DFT results

crystal	symmetry	case	method	remark	result	expt.
W2MoS3Se3	-	sheet	HSE03	-	calculated Eg^dir 1.994 eV	-
trigonal CGe11	P3m1, no. 156	-	r2SCAN meta-GGA	-	E_f 0.23 eV/atom	-
monoclinic Cd2GaInO8Sc2	C2/m, no. 12	ε_biax = -1% in the (010) plane	rev-vdW-DF2	doubtful	directionally averaged hole effective mass (harmonic mean) 1.507 m0	-
ordered WSe1.5Te0.5	-	2D sheet, in-plane εxx = εyy = +3.2%	RPBE	doubtful	directionally averaged hole effective mass (harmonic mean) 2.176 m0	-
tetragonal intermetallic CoAl6	I4/mmm, no. 139	-	DFT (PBEsol)	-	E_f -0.18 eV/atom	-
MnVO4	P21/c	+1.6% biaxial strain in the (010) plane	WC	-	average DOS within approximately ±0.4 eV of the Fermi level 0.332 states/eV per atom; spin polarization ratio near the Fermi energy 65.17 %; maximum spin magnetic moment on a single atom 3.033 μ_B	-
orthorhombic intermetallic Fe3Ni2	Fmmm, no. 69	-	PET-OMat-S (machine-learned potential)	-	modulus of rigidity (Hill average) 60.34 GPa; Hill Young's modulus EH 161.3 GPa; νH 0.336; longitudinal wave speed cL in a polycrystal 5.410 km s⁻¹; vt (polycrystal) 2.686 km s⁻¹; Debye temperature from elastic constants 399.8 K	Fe0.60Ni0.40 (alloy, Fm-3m): shear modulus 72 GPa (paramagnetic-state modulus)
tetragonal barium zirconate (BaZrO3)	I4/mcm, no. 140	ε_[001] = -0.5%, uniaxial	rigid-ion Morse (force field)	doubtful: the result may have an error that comes from the set-up or the analysis	lowest optical phonon frequency at Γ (imaginary shown as negative) 135.3 1/cm	-
cubic rubidium calcium fluoride	-	-	DFT (PBEsol)	-	νH 0.276; longitudinal wave speed cL in a polycrystal 5.138 km s⁻¹; vt (polycrystal) 2.859 km s⁻¹; Debye temperature from elastic constants 364.9 K	Poisson's ratio 0.27 (perovskite, 298 K, Hill average of measured single-crystal constants, ultrasonic pulse), longitudinal speed of sound 5.028 km/s (perovskite, 298 K, Hill average of measured single-crystal constants, ultrasonic pulse), transverse speed of sound 2.821 km/s (cubic perovskite, 298 K, isotropic Hill average of measured single-crystal elastic constants, ultrasonic pulse), Debye temperature 358.7 K (cubic perovskite, 298 K, from elastic constants, from Hill-average sound velocities, ultrasonic pulse)
wurtzite boron phosphide	-	-	DFT (PBE)	-	V/N 11.7 Å³ per atom	BP (F-43m): volume 11.77 Å³/atom (diffraction)
CsCl-type LiMg	-	-	MACE-MPA-0 (machine-learned potential)	-	modulus of rigidity (Hill average) 15.20 GPa; Hill Young's modulus EH 37.70 GPa; elastic stiffness constant C11 32.36 GPa; elastic stiffness constant C12 20.13 GPa; elastic stiffness constant C44 27.48 GPa	-
GaP	R-3m	-	GFN1-xTB (tight binding)	-	modulus of rigidity (Hill average) 33.52 GPa; Hill Young's modulus EH 84.64 GPa; total energy per atom referenced to the zinc-blende (B3) structure 151.1 meV atom⁻¹; νH 0.262; HV (empirical estimate) 5.062 GPa; longitudinal wave speed cL in a polycrystal 5.415 km s⁻¹	GaP (F-43m): shear modulus 56.5 GPa, Young's modulus 140 GPa, Knoop hardness 8.24 GPa, longitudinal speed of sound 6.32 km/s (298 K); GaP (zincblende, F-43m): Poisson's ratio 0.307